{"formula": "KAcO2", "sg": "I4_1/amd, #141", "xc": "r2SCAN", "computed least direct gap [eV]": 3.70}
{"formula": "K4Po3", "sg": "R-3m, #166", "xc": "HSE06", "computed least direct gap [eV]": 1.47}
{"formula": "SrSnF4", "sg": "P4/nmm", "xc": "HSE06", "computed least direct gap [eV]": 4.54}
{"formula": "NaCuMnS2", "sg": "P3m1, #156", "xc": "HSE06", "computed least direct gap [eV]": 2.14}
{"formula": "ZnCN2", "sg": "P3121", "xc": "HSE06", "computed least direct gap [eV]": 4.65}
{"formula": "ErAlO3", "sg": "P6_3/mmc, #194", "xc": "HSE06", "remark": "4f levels left out", "computed least direct gap [eV]": 5.93}
{"formula": "Ga2Se5", "sg": "P2_1, #4", "xc": "r2SCAN+D4", "computed least direct gap [eV]": 1.51}
{"formula": "ScAlO3", "sg": "R3c", "xc": "HSE06", "computed least direct gap [eV]": 6.80}
{"formula": "CsTlTe", "sg": "P3m1, #156", "xc": "r2SCAN+rVV10", "computed least direct gap [eV]": 2.01}
{"formula": "ZrO2", "sg": "Pca21", "xc": "HSE06", "computed least direct gap [eV]": 5.64, "measured": "ZrO2 (monoclinic, P21/c): smallest direct gap 5.3 eV (electron energy loss spectroscopy)"}
{"formula": "AmCl3", "sg": "P6_3/m, #176", "xc": "r2SCAN", "computed least direct gap [eV]": 0.39}
{"formula": "RbIBr2", "sg": "R-3m", "xc": "HSE06", "computed least direct gap [eV]": 2.96}
{"formula": "RbInSi2Te6", "sg": "P1, #1", "xc": "HSE06", "computed least direct gap [eV]": 2.25}
{"formula": "KLiTe", "sg": "P4/nmm, #129", "xc": "HSE06", "computed least direct gap [eV]": 3.28, "density [g/cm³]": 3.21, "energy above competing phases [meV/atom]": -49}
{"formula": "LiMgH3", "sg": "R3c", "xc": "HSE06", "computed least direct gap [eV]": 5.45}
{"formula": "InSeBr", "sg": "P3m1, #156", "xc": "r2SCAN+rVV10", "computed least direct gap [eV]": 1.72}